Simulation summary

PBE0@PBE gives a (11-20)-oriented wurtzite aluminium phosphide surface in P6_3mc (film 11.7 angstroms in thickness) an ionization energy of 6.59 eV.
HSE06@PBE gives the (100) surface of rutile HfO2 in P42/mnm (12.0 Å film) an ionization energy of 8.95 eV.
GGA-PBEsol predicts that a (0 1 0)-oriented Cd3SSe3Zn surface in Cm (film 10.4 angstroms in thickness) has an ionization energy of 5.78 eV.
revPBE gives a (11-20)-oriented IPZn2 surface in R3m (film 8.1 angstroms in thickness) an ionization energy of 5.31 eV.
SCAN predicts that a (1 1 0)-oriented half-Heusler BiCoZr surface (film 8.8 angstroms in thickness) has an ionization energy of 4.20 eV.
In the lab, CdS (P63mc) shows an ionisation energy of 7.26 eV (photoemission). HSE06@PBE predicts that a (11-20)-oriented wurtzite cadmium(II) sulfide surface (film 8.3 angstroms in thickness) has an ionization energy of 6.79 eV.
HSE06@PBE gives a (10-10)-oriented 4H-silicon carbide surface (5.3 Å thick hydrogen-passivated film) an ionization energy of 5.74 eV.
In the lab, GeS0.5Se0.5 (alloy, Pnma) shows an ionisation energy of 5.6 eV (XPS). HSE06@PBE gives a free-standing 2D crystal of ordered GeS0.5Se0.5 in Pmc2_1 (4 layers thick) (remark: doubtful) an ionization energy of 4.90 eV.
Measurements on SnO (P4/nmm) find an ionisation energy of 4.65 eV (film, p-type, measured in air, photoelectron spectroscopy in air). optB88-vdW predicts that a free-standing 2D crystal of stannous oxide in Pmn2_1 (3 layers thick) has an ionization energy of 5.00 eV.
When BiI3 (R-3) is measured, the ionisation energy is 6.3 eV (film, ultraviolet photoelectron spectroscopy). revTPSS predicts that a sheet of rhombohedral BiI3 in R-3 (2 layers) has an ionization energy of 6.53 eV.
PBE+D3 gives the (11-20) surface of wurtzite CdO in P63mc (7.3 Å film) an ionization energy of 5.93 eV.
HSE06@PBE gives a sheet of Hf2ZrS4Se2 in C2/m (2 layers) an ionization energy of 6.46 eV.
r²SCAN predicts that a (11-20)-oriented ordered InP0.5As0.5 surface in R3m (film 8.5 angstroms in thickness) has an ionization energy of 5.30 eV.
RPBE gives a free-standing 2D crystal of ordered W0.5Mo0.5O3 in Pmc2_1 (1-layer) (remark: doubtful) an ionization energy of 8.61 eV.
r2SCAN+rVV10 predicts that a (11-20)-oriented LiNbO3-type lithium tantalate surface (film 7.8 angstroms in thickness) has an ionization energy of 7.34 eV.
r²SCAN predicts that a (0 1 0)-oriented AlAs6GaIn4 surface in Cm (film 12.6 angstroms in thickness) has an ionization energy of 5.08 eV.